{"compound": "Sr4Dy2NiAl2O11", "space_group": "#12", "method": "r2SCAN, quasi-harmonic to first order", "c-axis CTE at 300 K (r2SCAN) [×10⁻⁶ K⁻¹]": 9.1}
{"compound": "MoTe3O9", "space_group": "#159", "method": "r2SCAN+rVV10, quasi-harmonic to first order", "c-axis CTE at 300 K (r2SCAN) [×10⁻⁶ K⁻¹]": 15.2}
{"compound": "9R-Si", "space_group": "R-3m", "method": "r2SCAN, quasi-harmonic to first order", "c-axis CTE at 300 K (r2SCAN) [×10⁻⁶ K⁻¹]": 3.0, "observed": "Si (Fd-3m): linear thermal expansion coefficient 2.616 10⁻⁶/K (300 K, handbook value)"}
{"compound": "LuCuO2", "space_group": "R-3m", "method": "r2SCAN, quasi-harmonic to first order", "c-axis CTE at 300 K (r2SCAN) [×10⁻⁶ K⁻¹]": -1.2}